At the r²SCAN+rVV10 level, a (001)-oriented surface of LiIrBi intermetallic [P4/nmm, no. 129] shows a work function of 3.28 eV.
At the r²SCAN+rVV10 level, the thallium zinc chloride TlZnCl₃ [P2₁2₁2₁, no. 19] shows a formation energy of -1.36 eV per atom.
At the r²SCAN+D3 level, LaOBr [P4/nmm] shows a net magnetic moment of 0.00 μB per atom.
At the r²SCAN level, Ca₆TeO₁₂ [R3̄, no. 148] shows a density of 3.61 g/cm³, an energy above competing phases of 102 meV/atom and a cohesive energy of 4.87 eV/atom.
At the GGA-PBE level, the (0001) surface of Cs2Ba2Au7Sn2 [R-3m] shows a surface energy of 0.13 J/m².
At the DFT code (r²SCAN) level, SnS:Na (N_Na = 10^17.5 cm⁻³, T_growth = 300 °C, anion share = 1) shows a log10 of the holes per cm³ of 19.44 and a supersaturation of -0.409 eV.
According to PET-MAD corrected by r²SCAN, by classical dynamics, the thallium barium lead fluoride Tl₂Ba₂Pb₃F₁₂ [C2/m, no. 12] (element: F, temperature: 800, vacancies: 0) has a log10 of F's tracer diffusion coefficient (or its upper limit) at 800 K in the perfect crystal, in dynamics under a potential corrected by DFT of -4.78 cm²/s, a log ionic conductivity of F (or its upper limit) at 800 K in the perfect crystal of 0.18 log₁₀ of S/cm and an activation energy of F's diffusion in the perfect crystal, in dynamics under a potential corrected by DFT of 0.28 eV.
At the GGA-PBE level, the (10-12) surface of LiBaPt [P63/mmc] shows a work function of 2.82 eV.
At the r²SCAN+D4 level, CdClF [P4/nmm] shows a formation energy of -1.90 eV per atom.
According to r²SCAN+rVV10, the (10-12) surface of RaAuBi [P63/mmc] has a surface energy of 0.71 J/m².
According to our DFT code (PBE), Hf on nitride planes Al·Al·Al·Ga·Al·Al·Ga·Al·Al on GaN at −1% strain (remark: planes in order from the GaN) has a sheet density of 11.8 10¹²/cm², a mean barrier height of 1.20 eV, a least buckling of a nitride plane of 0.59 Å, a depth of the electron gas of 13.6 Å and a subband splitting of 0.327 eV.
At the r²SCAN level, the V_Si⁰ defect in Al₁₂CaSi₄O₂₇ [P3̄, no. 147] (Si-rich) shows a formation energy of 13.38 eV.
According to r²SCAN, the (100) surface of Th4C3O [Pm-3m] has a surface energy of 0.94 J/m².
According to r²SCAN, a (100)-oriented surface of barium aluminum tantalum oxide Ba₂AlTaO₆ [Fm3̄m, no. 225] has a surface energy of 1.31 J/m².
According to r²SCAN, LiSiBO₄ [Pc, no. 7] has an energy above competing phases of -4 meV/atom.
According to r²SCAN+rVV10, Cd2Sb2O7 [Fd-3m] has a net magnetic moment of 0.00 μB per atom.
At the r²SCAN level, the praseodymium bismuth oxide PrBiO₃ [P3m1, no. 156] (remark: 4f levels left out) shows a theoretical least direct gap of 3.59 eV.
At the r²SCAN level, CoPtGa₃ intermetallic [P3m1, no. 156] shows a volume of 14.8 Å³ per atom.
According to GGA-PBE, a (001)-oriented surface of barium magnesium aluminum silicide Ba₂MgAl₄Si [Pmmn, no. 59] has a surface energy of 0.21 J/m².
At the r²SCAN level, TlHf2ZrS6 [Cm] shows a net magnetic moment of 0.00 μB per atom.
According to HSE, TlAl3P2S2 [Amm2] has a theoretical band gap of 1.88 eV.
According to our DFT code (PBE-D3), chabazite-type SiO₂ with 12 bridging CH₂ groups has a refractive index of 1.526, a static permittivity of 3.31 and a density of 1.43 g/cm³.
According to HSE, the magnesium gallium phosphide Mg₃GaP₃ [P2₁/c, no. 14] has a theoretical band gap of 2.44 eV.
According to r²SCAN+rVV10, BiSI [P3m1, no. 156] has a volume of 32.7 Å³ per atom. Experiment gives BiSI (Pnma) a volume of 29.62 Å³/atom (diffraction).
According to r²SCAN, ZnAl2O4 spinel [Fd-3m] has a Fröhlich coupling α of the electrons of 1.45, a binding of the electrons' large polaron of 138.1 meV, a mass of the electrons' large polaron of 0.492 mₑ, a Fröhlich coupling α of the holes of 3.55, a binding of the holes' large polaron of 348.2 meV and a mass of the holes' large polaron of 5.418 mₑ.
According to r²SCAN+rVV10, Ca2ZnBi2 [Cmc21] has a formation energy of -0.79 eV per atom.
At the GGA-PBE level, YGa₂ intermetallic [P6/mmm, no. 191] shows a formation energy of -0.67 eV per atom. Measurements on it find a formation enthalpy of -204 kJ/mol (give or take 0.024, by direct synthesis calorimetry).
At the r²SCAN+rVV10 level, AlCsPo₂ [I4/mcm, no. 140] shows a net magnetic moment of 0.00 μB per atom.
According to an optimally tuned hybrid with spin-orbit coupling, the sodium yttrium titanium oxide NaYTiO₄ [P4̄2₁m, no. 113] has a theoretical band gap of 5.05 eV.
According to VASP (LDA), Ga-doped Ge wafer (1×10¹⁷ at./cm³) with a 15 nm P-doped surface layer (4×10²⁰ at./cm³) after thermal processing at 800 °C for 10 sec has an active dopant at the surface of 7.38 10¹⁹ cm⁻³.
According to r²SCAN, a (101̄)-oriented surface of strontium platinum phosphide SrPtP [P2₁/c, no. 14] has a work function of 3.26 eV.
According to r²SCAN, the Hᵢ defect in erbium rhodium boride ErRh₄B₄ [P4₂/nmc, no. 137] (remark: 4f moments left out) has a binding energy of one added H atom of -0.69 eV, a volume that one added H atom takes up of 3.2 Å³ and a change of the cell's net moment with one H atom added of 0.00 μB.